First-principles data

1. CsRbPtC2 (P3m1, No. 156): hybrid DFT (HSE06) CBM effective mass 0.39 mₑ
2. K2MgGeSe4(100) (I-42m, No. 121), d_slab = 11.9 Å: WC ionisation energy 5.7 eV
3. Co3Si(010) (Cmcm, No. 63), d_slab = 3.7 Å: hybrid DFT (HSE06) (remark: doubtful) WF 4.3 eV
4. La3Pt2Ge4(010) (C2/m, No. 12), d_slab = 4.3 Å: hybrid DFT (HSE06) WF 4.0 eV
5. Ba2Nb2O7 (Cmc2_1, No. 36), Zr(Nb) center (6-fold site), 1 of 8 replaced: hybrid DFT (HSE06) unit cell dimension a 4.037 Å, unit-cell parameter b 5.927 Å, lattice constant c 14.10 Å, average of the 6 shortest interatomic distances from the doping site 2.099 Å, ΔV/V (per-atom volumes) 0.278 %
6. Zn25Cd2 (P1), middle pair: DFT (r2SCAN) electronic density of states near the Fermi level (within about 0.4 eV) 0.201 states/eV per atom
7. Al6P5Sb (P3m1, No. 156), Si(P) center (site 5 of 5), 1 of 15 replaced: hybrid DFT (HSE06) substitution energy E_sub 2.0 eV
8. chalcopyrite silver indium sulfide, Mo(Ag) center, 1 of 8 replaced: mTASK (remark: doubtful) total magnetization of the cell 0.926 μ_B
9. rhombohedral barium titanate, Na(Ti) center, 1 of 7 replaced: DFT (r2SCAN) total magnetization of the cell 2.999 μ_B, maximum local spin moment 0.210 μ_B
10. La3CoBi (I4/mcm), As substituting for Bi, 1 in 6: HSEsol electronic density of states near the Fermi level (within about 0.4 eV) 0.513 states/eV per atom
11. ZrIr2Cu (P4/mmm, No. 123), Au(Ir) center, x_Au = 25%: DFT (r2SCAN) electronic density of states near the Fermi level (within about 0.4 eV) 0.274 states/eV per atom
12. CrCu8(100) (I4/mmm, No. 139), d_slab = 7.6 Å: hybrid DFT (HSE06) (remark: doubtful: it includes the strain energy of another functional's geometry) specific surface energy 1.5 J/m^2
13. CdZn2Te3(100) (Cmc2_1, No. 36), d_slab = 6.6 Å: DFT (PBEsol) specific surface energy 0.3 J/m^2
14. TiAl3 (titanium trialuminide) (I4/mmm, No. 139), vanadium on the Ti site (site 1 of 2), x_V = 12.5%: optB88-vdW electronic density of states near the Fermi level (within about 0.4 eV) 0.402 states/eV per atom
15. Al5PSb4 (R3m): DFT (LDA) (remark: doubtful: the gap is so narrow that the bands may be inverted) CBM effective mass 0.13 mₑ
16. Mn2B (I4/mcm): DFT (PBEsol) ΔHf -0.5 eV atom⁻¹; vs experiment: formation enthalpy = -91.6 kJ/mol (tetragonal, 298 K)
17. ScNi4Zn (F-43m, No. 216), V(Ni)^{×} center, 24 atoms/cell: DFT (r2SCAN) electronic density of states near the Fermi level (within about 0.4 eV) 0.779 states/eV per atom
18. V4ZnGeC2 (P-6m2, No. 187), S(C) center, 1 of 8 replaced: r²SCAN+SOC electronic density of states near the Fermi level (within about 0.4 eV) 0.626 states/eV per atom
19. HfTaIr6 (Fm-3m, No. 225): TM electronic density of states near the Fermi level (within about 0.4 eV) 0.519 states/eV per atom, energy of mixing ΔE_mix (reference states: TaIr3 and HfIr3, both in space group Pm-3m) -12.37 meV atom⁻¹
20. In3Se4 (Fd-3m, No. 227): rSCAN electronic density of states near the Fermi level (within about 0.4 eV) 0.321 states/eV per atom
21. Ba2LiAgHfS5 (P-1): PBE0 (remark: doubtful: it includes the strain energy of another functional's geometry) energy of mixing ΔE_mix (reference states: Ba2Li2HfS5 and Ba2Ag2HfS5, both in space group C2/m) -2.838 meV atom⁻¹
22. Pt3Sn2 (Pnma), (110) surface, 8.9 Å film: DFT (PBEsol) WF 4.8 eV
23. Ti5NbAl2C4 (P3m1): DFT (r2SCAN) electronic density of states near the Fermi level (within about 0.4 eV) 0.318 states/eV per atom
24. Ga3NPSb (P3m1, No. 156): v2-sregTM electronic density of states near the Fermi level (within about 0.2 eV) 0.160 states/eV per atom
25. NbCo3Ni3Al (Amm2), neutral Co vacancy (site 2 of 2), 32-atom cell, from the pure elements: DFT (PBEsol) formation energy E_f 1.6 eV
26. La2ScPt4Ga3 (P-4m2, No. 115), Pt(Ga)^{×} center (8-fold site), supercell size: 30 atoms, reference: pure elements: hybrid DFT (HSE06) (remark: doubtful: it includes the strain energy of another functional's geometry) formation energy E_f -0.1 eV
27. MnGe (P6/mmm), (10-10) surface, 7.2 Å film: HISS calculated bandgap 0.0 eV; vs experiment: bulk MnGe (P213): band gap = 0 eV (a metal, no gap)
28. Pt5Cu3 (R-3m), neutral Cu vacancy, 32-atom cell, Cu-rich: r²SCAN+SOC (remark: doubtful) formation energy E_f 1.2 eV
29. V5InB2 (Immm, No. 71): DFT (r2SCAN) ΔHf -0.2 eV atom⁻¹
30. AuPS2 (Pm, No. 6): r²SCAN+D3(BJ) calculated bandgap 0.9 eV
31. Fr3CsCuBr3 (Amm2, No. 38): DFT (PBEsol) CBM effective mass 0.56 mₑ
32. AlNbO4 (aluminum niobate) (P2/c, No. 13), V(Al)^{×} center, 48 atoms/cell: DFT (r2SCAN) total magnetization of the cell 3 μ_B, maximum local spin moment 0.602 μ_B